{"compound": "Ge₂TeSe", "space_group": "P4/mmm, no. 123", "method": "LDA", "incompressibility [GPa]": 64, "experiment": "Ge2TeSe (alloy, R3m): bulk modulus 43 GPa (synchrotron powder XRD in a diamond anvil cell)"}
{"compound": "Hf₂TaSe₃Te₃", "space_group": "P3m1, no. 156", "system": "Teᵢ⁰, 36-atom simulation cell", "method": "HSEsol", "remark": "doubtful: a reported test of magnetic order or of stability may not show what is said of it", "average DOS within approximately ±0.4 eV of the Fermi level [states/eV per atom]": 0.181}
{"compound": "LaLuAl2O6", "space_group": "Imm2", "system": "neutral Lu-on-La antisite, 40-atom cell", "method": "PBEsol", "computed largest spacing between adjacent energy levels near the Fermi level [eV]": 4.360, "computed energy separation between the highest filled and lowest empty states [eV]": 4.360}
{"compound": "Ba5P4", "space_group": "Cmce", "system": "(001) surface, 16.7 Å film", "method": "PBEsol", "remark": "doubtful: this method may have relaxed the cell to another structure than the given one", "ionization potential (IP) [eV]": 2.11}
{"compound": "Lu₂Te₃", "space_group": "Fddd, no. 70", "system": "(100) facet, 8.4 Å slab", "method": "SG4", "computed direct band gap [eV]": 0.982}
{"compound": "ZrNbW₄", "space_group": "F4̄3m, no. 216", "system": "Hf_Zr, substitution level 1/4", "method": "HSE06", "average DOS within approximately ±0.4 eV of the Fermi level [states/eV per atom]": 0.371}
{"compound": "Li₃CeSb₂", "space_group": "P3̄m1, no. 164", "method": "PBEsol", "volume per atom [Å³ per atom]": 21.5}
{"compound": "ScGe", "system": "slab cut parallel to the (001) plane, roughly 10 Å in thickness, outermost Sc sites occupied by Lu", "method": "r2SCAN", "workfunction [eV]": 2.68}